optB88-vdW//rev-vdW-DF2 predicts that BN (P-6m2) (remark: on a k-mesh that can miss the band edges) has a calculated bandgap energy of 4.36 eV. In experiments on it, the optical gap is 6.04 eV (deep-UV cryogenic micro-photoluminescence of the exciton).
LDA gives w-ZnO:Mg with Mg at 50% of cation sites ((0001) film, -1% biaxial strain, one Zn24Mg24O48 SQS) (remark: the same calculation in HSE06 missed its lab check) a calculated bandgap energy (counting any defect levels) of 1.98 eV.